Simulation summary

## Ba3NaTa4Ir4 (space group #107)
SG4 results
D(E) averaged from about 0.4 eV below to about 0.4 eV above EF: 0.790 states/eV per atom

## C5FeO5 (space group C2/c)
LDA results
remark: doubtful
hole effective mass (harmonic mean over directions): 6.475 m₀

## Mg2Zn2SSe2Te (space group Amm2)
GGA-PBEsol results
hole effective mass (harmonic mean over directions): 0.309 m₀
median of the optical transition energies: 5.320 eV

## Nb2Co3Si Laves phase
PET-OMat-S (machine-learned potential) results
formation energy per atom: -0.47 eV per atom

## TiMnCo4Pb2 (space group #129), keeping the TiMnCo4Sn2 lattice
r²SCAN results
computed band gap Eg: 0.00 eV

## ordered Ta0.75Nb0.25Ru (space group #139)
rev-vdW-DF2 results
D(E) averaged from about 0.2 eV below to about 0.2 eV above EF: 0.826 states/eV per atom

## MoTe2 (space group #186)
MS-PBEl results
remark: doubtful: it includes the strain energy of another functional's geometry
formation energy per atom: -0.11 eV per atom
measured: MoTe2 (P21/m): formation enthalpy -84 kJ/mol (powder, 298.15 K, quoted from O'Hare and Hope)

## HfTi2N3 (space group #11)
GGA-PBEsol results
remark: without LO-TO splitting
ω_max(Γ): 611 cm-1

## Mg3Cd2HgSe6 (space group #156), under 2 GPa pressure
HSE06 results
cell volume per atom: 26.7 Å³ per atom

## Ga2Te5 (space group #36), under uniaxial strain of +1.6% in the [100] direction
rev-vdW-DF2 results
E_strain: 1.286 meV atom⁻¹
uniaxial normal stress (compression negative): 0.816 GPa

## LiCuAg2Cl4 (space group #38)
GGA-PBEsol results
cell volume per atom: 22.1 Å³ per atom

## PbMg2Cl6 (space group #162)
MACE-MPA-0 (machine-learned potential) results
remark: without LO-TO splitting
ω_max(Γ): 253 cm-1

## KBaAgHfS4 (space group P-42c)
GGA-PBEsol results
formation energy per atom: -1.29 eV per atom

## C14H4S12 (space group #2), +3% uniaxial deformation along [010], cell otherwise fixed
HSE06+D3 results
remark: doubtful: the cells may differ in a second way, such as a distortion that only some of them made, so their differences needn't come from the stated change
computed band gap Eg: 2.14 eV

## GaBr2I (space group #194)
HSE06 results
computed smallest direct gap: 2.420 eV
elastic constant C11: 9.80 GPa
elastic constant C12: 6.87 GPa
elastic constant C13: 12.90 GPa
elastic constant C33: 34.29 GPa
elastic constant C44: -0.18 GPa

## Li2Ga2S3Te (space group C2)
HSE06 results
effective mass of electrons: 0.34 m₀

## In2STe2 (space group #12)
MACE-MPA-0 (machine-learned potential) results
remark: doubtful: it includes the strain energy of another functional's geometry
formation energy per atom: -0.39 eV per atom

## La2CuP2O (space group #12), -0.5% equibiaxial strain in (001)
r²SCAN results
cell volume per atom: 20.0 Å³ per atom

## CsKCa2Sb2 (space group #99)
LDA+SOC results
cell volume per atom: 38.0 Å³ per atom

## Ti3Cu (space group #221), +1% equibiaxial strain in (110)
LDA results
D(E) averaged from about 0.2 eV below to about 0.2 eV above EF: 1.625 states/eV per atom
Fermi velocity averaged over the Fermi surface: 1.704 10⁵ m/s
E_strain: 0.455 meV atom⁻¹
mean in-plane stress σ∥ (positive = tensile): 0.787 GPa

## ScPtCuZn (space group #216)
r²SCAN results
volumetric mass density: 10.03 g/cm^3
mean nearest-neighbor separation: 2.707 Å
cell length a: 6.253 Å
avg. NN distance at the Zn site (8 neighbors): 2.707 Å

## AsOFCl2 (space group #14), under 2 GPa pressure
HSE06+D3 results
computed smallest direct gap: 5.069 eV

## COTe (space group R3m)
vdW-DF2 results
cell volume per atom: 29.4 Å³ per atom

## MoAl2SbO8 (space group Cmmm)
TASK results
remark: not the ground state
hole effective mass (harmonic mean over directions): 1.434 m₀
largest atomic spin magnetic moment: 0.976 μB

## LaRhAuGa2 (space group P4/nmm)
MACE-MPA-0 (machine-learned potential) results
formation energy per atom: -0.76 eV per atom

## ordered Zr0.5Ti0.5Te2 (space group #10), +2% uniaxial deformation along [001], cell otherwise fixed
HSE06+D3(BJ) results
computed band gap Eg: 0.00 eV

## CoTiF6 (space group #225), keeping the MnTiF6 lattice
GGA-PBEsol results
D(E) averaged from about 0.2 eV below to about 0.2 eV above EF: 0.874 states/eV per atom
spin polarisation in the vicinity of the Fermi level: -100 %
G_VRH: 30.02 GPa
Hill-averaged Young's modulus: 77.79 GPa
elastic constant C11: 122.9 GPa
elastic constant C12: 33.69 GPa

## LiZrNiIn (space group #93)
SG4 results
cell volume per atom: 16.3 Å³ per atom

## MgSnC2N4 (space group #166)
evGW0@r2SCAN results
computed smallest direct gap: 3.493 eV

## TaReTe4 (space group Pmmn)
HSE06 results
computed smallest direct gap: 1.171 eV

## LiNbS2 (space group P-6m2)
r²SCAN results
computed band gap Eg: 0.58 eV

## Fe5BGe2 (space group #140), +2% equibiaxial strain in (100)
GGA-PBEsol results
D(E) averaged from about 0.4 eV below to about 0.4 eV above EF: 0.890 states/eV per atom
spin polarisation in the vicinity of the Fermi level: -56.11 %
largest atomic spin magnetic moment: 2.043 μB
mean in-plane stress σ∥ (positive = tensile): 5.499 GPa